Computed values

r2SCAN+D4 gives C₁₈H₁₂Br₄ [P-1, No. 2] (at 2 GPa) a V/N of 11.2 Å³ per atom.

vdW-DF-cx predicts that BaSrBiSbO₆ [F-43m, No. 216] has a V/N of 15.9 Å³ per atom.

DFT-PBEsol predicts that BaPtTeS₆ [P-31c, No. 163] has a V/N of 25.9 Å³ per atom.

DFT-PBEsol predicts that intermetallic Ca₄CdSn₂ [R-3m, No. 166] has a V/N of 30.3 Å³ per atom.

MACE-MPA-0 (machine-learned potential) gives intermetallic FeNi [Pm-3m, No. 221] a V/N of 11.7 Å³ per atom. When FeNi (P4/mmm) is measured, the volume is 11.49 Å³/atom (diffraction).

DFT-PBEsol gives intermetallic Ta₄Ru₂NiAl₉ [P4mm, No. 99] (-4.5% biaxial strain in the (001) plane) a V/N of 14.5 Å³ per atom.

rev-vdW-DF2 gives K₂AsGeH [P2₁/m, No. 11] a V/N of 25.6 Å³ per atom.

PET-MAD-S 1.6 (machine-learned potential) gives Ir2Rh3Ag [P3m1] a V/N of 14.5 Å³ per atom.

PET-OMat-S (machine-learned potential) gives LaPd5Al4 [P4/mmm] a V/N of 16.3 Å³ per atom.

DFT-PBEsol predicts that intermetallic NbZn₂In [P4/mmm, No. 123] has a V/N of 16.3 Å³ per atom.

DFT-r2SCAN gives 1T-PdSe₂ (+2% uniaxial strain along [1-100]) a V/N of 20.6 Å³ per atom. In the lab, unstrained PdSe2 (Pbca) shows a volume of 21.20 Å³/atom (diffraction).

PET-MAD-S 1.6 (machine-learned potential) gives magnesium beryllium lead sulfide (MgBePb₄S₆) [Cm, No. 8] a V/N of 26.1 Å³ per atom.